r²SCAN run on Ni2GeP5 in C2/m finished: net transport spin polarization along the majority-spin direction = 0.0 %, ωp,min over all directions = 1.88 eV, largest plasma energy ħω_p along any direction = 3.24 eV, resistivity–mean free path product = 26.2 10⁻¹⁶ Ω m², resistivity times electron mean free path along the axis where the product is smallest = 17.3 10⁻¹⁶ Ω m², worst-axis ρλ product = 43.5 10⁻¹⁶ Ω m²
r²SCAN run on Lu4(BO3)2(CO3)3 in C2/c finished: calculated lowest direct bandgap = 5.55 eV
r²SCAN run on Na2Ga2S3 in C2/m (remark: without LO-TO splitting) finished: highest optical phonon frequency at Γ = 364 cm⁻¹
GGA-PBEsol run on Cs2VOF5 in I4mm finished: magnetic moment = 0.00 μ_B/atom
HSE run on SrGaI5 in I-4 finished: average volume per atom = 45.7 A^3/atom
r2SCAN+rVV10 run on hexagonal La2O2S in P-3m1 finished: average volume per atom = 19.7 A^3/atom; vs measured: volume = 19.70 Å³/atom (diffraction)
r²SCAN run on CuScS2 in P3m1 finished: CBM effective mass = 0.86 m₀
r²SCAN run on TlIn3I4 in Pm finished: average volume per atom = 38.5 A^3/atom
r²SCAN run on NaBiTeO6 in P312 finished: mass per unit volume = 5.92 g/cm^3, energy relative to the most stable decomposition products = 84 meV atom⁻¹, E_coh per atom = 3.69 eV per atom
r²SCAN run on rubidium triborate in P212121 finished: mass per unit volume = 2.92 g/cm^3, energy relative to the most stable decomposition products = -2 meV atom⁻¹, E_coh per atom = 6.31 eV per atom
r²SCAN run on NaMo2S4 in P2/c finished: magnetic moment = 0.00 μ_B/atom
r²SCAN run on CuIn2S3Cl in R-3m finished: Tr(κL)/3 of the isotopically pure material at room temperature (BTE, r2SCAN functional) = 3.13 W/(m K), 4ph scattering rate Γ_4ph normalised by the total rate for heat-carrying modes at room temperature (BTE with r2SCAN force constants) = 14 %